Task: estimate the DFT-LDA result for Hg2STe in P3m1.
Answer: volume 29.2 Å³ per atom

Task: estimate the DFT (PBEsol) result for defect chalcopyrite HgGa2Se4 in I-4 (-3% biaxial strain in the (110) plane, other dimensions held).
Answer: electron effective mass m* 0.10 m_0

Task: estimate the DFT (PBEsol) result for ordered Hg0.5Mg0.5Te in R3m.
Answer: volume 33.9 Å³ per atom

Task: estimate the DFT (PBE) result for ordered Ge1.5Si1.5N4 in P-6 (remark: doubtful).
Answer: hole effective mass (harmonic mean over directions) 4.447 m_0

Task: estimate the DFT (PBE) result for Tl2CdSnTe4 in I-42m (+0.75% uniaxial strain along [110]) (remark: doubtful).
Answer: electron effective mass m* 0.18 m_0

Task: estimate the DFT (PBE) result for Au4GeSiSb4 in Amm2 (remark: doubtful: it includes the strain energy of another functional's geometry).
Answer: formation enthalpy 0.15 eV per atom

Task: estimate the LDA (VWN) result for MoNi2Sn in Fm-3m (+1.5% biaxial strain in the (001) plane, other dimensions held).
Answer: density of states within about 0.2 eV of the Fermi energy 1.307 states/eV per atom, average electron speed at the Fermi level 2.175 10⁵ m/s, degree of spin polarisation around EF 22.36 % and largest local magnetic moment (spin contribution) 0.450 μB

Q: What does DFT (PBEsol) give for willemite-II silicon nitride (uniaxial strain ∥ [001]: +2.4%) (remark: doubtful: the k-points may have missed a band edge, or a crossing of bands)?
A: The electron effective mass m* is 0.80 m_0.
Experimentally, Si3N4 (amorphous) has an electron mass of 0.5 m_e (film, approximate value).

Task: estimate the DFT (PBEsol) result for Fe2Co in R32 (-0.75% (0001) biaxial strain).
Answer: volume 9.7 Å³ per atom

Q: What does DFT-LDA give for Nb2Ti3N5 in Immm (in the unit cell of Hf2Ti3N5)?
A: The density of states within about 0.2 eV of the Fermi energy is 0.476 states/eV per atom.

Q: What does DFT (PBE) give for CaCu5-type GdCo5 (uniaxial strain ∥ [0001]: -4.5%)?
A: The density of states within about 0.2 eV of the Fermi energy is 1.674 states/eV per atom, the degree of spin polarisation around EF is -77.78 %, the largest local magnetic moment (spin contribution) is 6.639 μB, the total energy per atom referenced to zero strain is 14.41 meV atom⁻¹ and the applied uniaxial stress (σ > 0 for tension) is -6.552 GPa.

Q: What does DFT (PBE) give for Ru in Im-3m?
A: The density of states within about 0.2 eV of the Fermi energy is 1.993 states/eV per atom and the average electron speed at the Fermi level is 3.616 10⁵ m/s.

Task: estimate the DFT (PBE) result for IrCo2Ni in P4/mmm (P = 4 GPa).
Answer: softest optical mode frequency at q = 0 (negative if unstable) 121.9 cm-1

Task: estimate the DFT (PBE) result for MgSi2 in R-3m (+1.6% uniaxial strain along [0001]).
Answer: density of states within about 0.2 eV of the Fermi energy 0.271 states/eV per atom and average electron speed at the Fermi level 7.812 10⁵ m/s

Q: What does TPSS give for ordered HgSe0.2Te0.8 in Imm2 (remark: doubtful: it includes the strain energy of another functional's geometry)?
A: The formation enthalpy is -0.13 eV per atom.

Q: What does DFT (PBE) give for VReIr6 in P-6m2 (-0.75% (10-10) biaxial strain)?
A: The volume is 14.2 Å³ per atom.

Q: What does DFT (PBE) give for Cd2SeS in Pmn21 (+1.5% biaxial strain in the (001) plane, other dimensions held)?
A: The calculated bandgap is 0.61 eV.

Q: What does DFT (PBE) give for karrooite (magnesium dititanate) in Cmcm (-2% (001) biaxial strain)?
A: The unit-cell parameter a is 3.678 angstrom, the lattice parameter b is 9.619 angstrom, the unit cell dimension c is 10.30 angstrom, the density ρ is 3.647 g/cc, the nearest-neighbor distance averaged over all atoms is 1.878 angstrom and the shortest Mg nearest-neighbour distance is 2.003 angstrom.
Experimentally, MgTi2O5 (Cmcm) has a = 3.739, b = 9.719, c = 10.016 Å (powder XRD, on the paper's own axes). Experimentally, unstrained MgTi2O5 (Cmcm) has a density of 3.66 g/cm³.

Task: estimate the GFN1-xTB (tight binding) result for ordered Si0.5Sn0.5 in P63mc.
Answer: volume 27.5 Å³ per atom

Q: What does r2SCAN meta-GGA give for TaWS2Se2 in P3m1?
A: The density of states within about 0.2 eV of the Fermi energy is 0.408 states/eV per atom.

Task: estimate the DFT (PBEsol) result for YSe in Fm-3m (on the lattice of YTe).
Answer: density of states within about 0.2 eV of the Fermi energy 0.657 states/eV per atom and average electron speed at the Fermi level 6.702 10⁵ m/s

Q: What does r2SCAN meta-GGA give for Pd8In3Sn in P-6m2 (at 12 GPa)?
A: The unit-cell parameter a is 4.446 angstrom, the unit cell dimension c is 10.98 angstrom, the density ρ is 11.62 g/cc, the nearest-neighbor distance averaged over all atoms is 2.626 angstrom, the shortest Sn nearest-neighbour distance is 2.567 angstrom and the maximum first-shell bond length around tin is 2.910 angstrom.

Q: What does DFT (PBE) give for Zn3SSeTe in P3m1?
A: The softest optical mode frequency at q = 0 (negative if unstable) is 38.37 cm-1.

Task: estimate the DFT (PBEsol) result for Co3NiSi4 in R3 (P = 6 GPa).
Answer: density of states within about 0.2 eV of the Fermi energy 0.380 states/eV per atom

Q: What does SevenNet-l3i5+D3(BJ) (machine-learned potential) give for GaAlAsSb in R3m (+3% shear strain between [1-100] and [11-20])?
A: The total energy per atom referenced to zero strain is 1.916 meV atom⁻¹ and the shear stress component is 0.800 GPa.

Q: What does DFT (PBEsol) give for CrNbCSi in R3m (+2% (0001) biaxial strain)?
A: The density of states within about 0.2 eV of the Fermi energy is 0.916 states/eV per atom, the average electron speed at the Fermi level is 2.501 10⁵ m/s, the degree of spin polarisation around EF is -5.88 %, the largest local magnetic moment (spin contribution) is 0.441 μB, the total energy per atom referenced to zero strain is 8.283 meV atom⁻¹ and the mean biaxial stress (tension positive) is 5.429 GPa.

Q: What does RPBE give for Al2Co in P-3m1?
A: The formation enthalpy is -0.23 eV per atom.

Q: What does PET-MAD-S 1.6+D3(BJ) (machine-learned potential) give for ZrSnS4 in P2/m (P = 1.5 GPa) (remark: without LO-TO splitting)?
A: The highest phonon wavenumber at q = 0 (without LO–TO splitting) is 348 cm-1.

Task: estimate the RPBE result for 6H-zinc selenide in P63mc (uniaxial strain ∥ [1-100]: +1.5%).
Answer: hole effective mass (harmonic mean over directions) 0.267 m_0
In experiments on unstrained ZnSe (phase not stated), the hole mass is 0.6 m_e (300 K, zincblende and wurtzite not distinguished).

Task: estimate the PBE0 result for TlInClBr in P4mm (+2% [001] uniaxial strain, lateral dimensions fixed).
Answer: calculated smallest direct gap 3.180 eV

Task: estimate the r2SCAN meta-GGA result for Mo2S3Se in P3m1 (+3.6% uniaxial strain along [1-100], other dimensions held).
Answer: calculated bandgap 0.52 eV
As measured, Mo2S3Se (alloy, P63/mmc) has an optical gap of 1.79 eV (1 layer, photoluminescence).

Q: What does HSE06 hybrid DFT give for Au4InSb in F-43m (at 2 GPa)?
A: The calculated bandgap is 0.00 eV.